First-principles data

At the HSE06 level, BaSnS3 [R-3c] shows a theoretical direct band gap of 0.832 eV. According to HSE06, AlBAs₂ [P4̄m2] ((100) plane strained biaxially by -1%) has a theoretical direct band gap of 1.157 eV. At the HSE06 level, Li2InGaTe4 [I-4] (at 8 GPa) shows a theoretical direct band gap of 2.791 eV. At the HSE06 level, SrCaO₂ [P4/mmm] (P = 6 GPa) shows a theoretical direct band gap of 4.897 eV. According to HISS, AlPO₄ [P2₁] ((001) plane strained biaxially by +2.4%) has a theoretical direct band gap of 8.208 eV. According to HSE06+D3(BJ), SOCl₂ [P2₁/m] (P = 2 GPa) has a theoretical direct band gap of 4.828 eV. According to M06-2X, Ba₂MgS₃ [P3̄m1] has a theoretical direct band gap of 5.540 eV. According to HSE06, K₃Au₃H₄F₂ [Cm] has a theoretical direct band gap of 3.745 eV. At the MVS level, MgLi₂SnTe₄ [I4̄] shows a theoretical direct band gap of 2.409 eV. According to B3LYP, Ga₂AlB₂N₅ [Cm] has a theoretical direct band gap of 4.482 eV. According to M11, Al₂STe₂ [Imm2] (in the unit cell of Ga₂STe₂) has a theoretical direct band gap of 7.996 eV. According to HSE06+D3(BJ), HfSnS₂Se₂ [Cm] (uniaxial [001] strain of -4.5%, laterally clamped) (remark: doubtful) has a theoretical direct band gap of 0.956 eV. In the lab, unstrained CdGeP2 (I-42d) shows a band gap of 1.8 eV. According to HSE06, CdGeP₂ chalcopyrite ((001) plane strained biaxially by -1%) has a theoretical direct band gap of 1.759 eV, an E(ε) − E(0) of 1.478 meV atom⁻¹ and a half-trace of the in-plane stress tensor (compression negative) of -1.066 GPa. Experimentally, GaSe (P63/mmc) at ambient pressure has a smallest direct gap of 1.97 eV (powder, diffuse reflectance). According to evGW@r2SCAN, β-GaSe [P63/mmc] (at 2 GPa) has a theoretical direct band gap of 2.469 eV. At the HSE06 level, Zn₄SSeTe₂ [I4̄2m] shows a theoretical direct band gap of 1.950 eV and a reciprocal of the direction-averaged inverse hole effective mass of 0.280 m_e. According to PBEsol, RbNaAsH [P3m1] (in the unit cell of CsNaAsH) has a theoretical direct band gap of 0.780 eV.